Calculated properties

- Zn7S6Se in Cm, no. 8, neutral native S interstitial (S_i), 28-atom supercell, elemental reference states: r2SCAN+SOC (remark: doubtful: it includes the strain energy of another functional's geometry) formation enthalpy 2.27 eV
- La8P3NTe4 in R-3m, no. 166, neutral native La interstitial (La_i), 32-atom supercell, elemental reference states: HSE06 hybrid DFT (remark: doubtful: it includes the strain energy of another functional's geometry) formation enthalpy 3.11 eV
- SbSeCl in P3m1, sheet, 3 layers: HSE06+D3(BJ) (remark: doubtful) ionization potential (IP) 4.59 eV
- Li2ZnSiS4 in I-4, no. 82, (1 0 0) face, 11.1-Å-thick slab: HISS electron affinity 3.03 eV
- SrRuO3 in R-3m: r2SCAN meta-GGA mean atomic volume 12.8 Å³/atom; vs experimental value: SrRuO3 (Pnma): volume = 12.08 Å³/atom (diffraction)
- KCuCl2 in R-3m, no. 166, (10-10) face, 9.8-Å-thick slab: GGA-PBEsol ionization potential (IP) 4.23 eV
- MgAl2Se2Te2 in C2: DFT-LDA E_f -0.74 eV per atom
- Ti3Pd7 in C2/m, no. 12, (1 0 0) face, 13.7-Å-thick slab: r2SCAN meta-GGA average nearest-neighbor distance 2.615 Å, film thickness (nucleus to nucleus) 12.16 Å, shortest interatomic distance d_min 2.477 Å
- HfFeZn4 in F-43m, no. 216: r2SCAN meta-GGA cell parameter a 6.937 Å
- CdSnAsSb in Cc, no. 9: PET-OMat-S (machine-learned potential) E_f -0.07 eV per atom
- YCuSTe in R-3m, no. 166, Ag substitutional on Cu (AgCu), doped with 12.5% silver: HSE06 hybrid DFT cell parameter a 4.421 Å, c-axis lattice parameter 33.98 Å, avg. dopant–NN distance (4 neighbors) 2.806 Å, relative change in volume per atom 1.145 %
- MgBi4O8 in P-1, no. 2: HSE06 hybrid DFT calculated maximum bandgap in the neighbourhood of the Fermi energy 1.994 eV, calculated HOMO-LUMO gap 1.994 eV
- In3AlAs4 in Pm, no. 6, neutral As antisite on the Al site (AsAl) (site 2 of 2), 32-atom supercell, elemental reference states: HSE06 hybrid DFT (remark: doubtful: it includes the strain energy of another functional's geometry) formation enthalpy 2.74 eV
- HfIrSn in F-43m, no. 216, (1 1 0) face, 8.9-Å-thick slab: optB88-vdW (remark: doubtful: it includes the strain energy of another functional's geometry) E_surf 1.74 J/m^2
- GaSH in P1, no. 1, Cd substitutional on Ga (CdGa) (site 2 of 2), 1 in every 8 substituted: HSE06+D3(BJ) calculated maximum bandgap in the neighbourhood of the Fermi energy 1.613 eV, calculated HOMO-LUMO gap 0.596 eV, net spin magnetic moment per cell 1 Bohr magnetons, largest local magnetic moment (spin contribution) 0.115 Bohr magnetons
- CsLiPbSe2 in C2/m, no. 12: MS1 (remark: doubtful: it includes the strain energy of another functional's geometry) E_f -0.99 eV per atom